| compound | symmetry | case | method | theoretical band gap [eV] | experiment |
|---|---|---|---|---|---|
| MgSn2Pb3S6 | No. 12 | - | DFT-HSE06 | 0.59 | - |
| Mg2AsN3 | No. 36 | - | DFT-r2SCAN | 3.27 | - |
| CdCu2SiS2Se2 | No. 42 | - | DFT-HSE06 | 1.92 | - |
| ordered Cd0.75Hg0.25S | No. 25 | - | DFT-HSE06 | 1.64 | - |
| Pb2SiC | R3m | at 0.5 GPa | DFT-r2SCAN | 0.00 | - |
| BiI2 | No. 12 | - | HSE06+D3(BJ) | 1.26 | - |
| stannite-type copper zinc tin selenide | - | - | HSE12 | 0.94 | Cu2ZnSnSe4 (tetragonal, I-4): band gap = 1.0 eV |
| BaPbSc4O8 | F-43m | - | DFT-r2SCAN | 2.72 | - |
| silicon(IV) bromide | No. 217 | - | PBEsol+D3(BJ) | 4.30 | - |
| SrAs2Se3S | P1 | P1 order with 54% unlike pairs | DFT-HSE06 | 1.84 | - |
| NbCrSrBaO6 | No. 216 | FM | DFT-HSE06 | 3.35 | - |
| WCoY2O6 | No. 148 | without spin polarization | DFT (LDA) | 0.00 | - |
| MgHgCdTe3 | No. 107 | P = 1 GPa | DFT-r2SCAN | 0.00 | - |
| Cu2PtY3Mg3 | No. 189 | - | MS2 | 0.00 | - |
| Cd2Sn2Se3Te | No. 12 | P = 1.5 GPa | DFT-HSE06 | 0.00 | - |
| C4H9PO4Se | No. 7 | P = 2 GPa | evGW@r²SCAN | 7.10 | - |
| GaPdU | No. 189 | - | optB88-vdW+SOC | 0.00 | - |
| ordered Sc2Te0.5Se2.5 | No. 5 | +3.6% uniaxial strain parallel to [100] | DFT-HSE06 | 1.72 | - |
| CaLa2HfO6 | R-3 | - | AM05 | 4.50 | - |
| hafnium trisulphide | No. 11 | +1% [010] uniaxial strain, lateral dimensions fixed | r²SCAN+D3(BJ) | 1.53 | unstrained HfS3 (P21/m): band gap = 1.95 eV |
| Cr3V3Sb2 | No. 155 | P = 20 GPa | MS-PBEl | 0.00 | - |
| B1 titanium(IV) carbide | - | +1% [110] uniaxial strain, lateral dimensions fixed | DFT-r2SCAN | 0.00 | - |
| Ni2BaSi | No. 160 | - | HISS | 0.00 | - |
| cubic LaAlO3 | Pm-3m | -1% biaxial strain in the (001) plane | DFT (LDA) | 3.28 | unstrained LaAlO3 (perovskite): band gap = 5.6 eV (d-state bandgap) |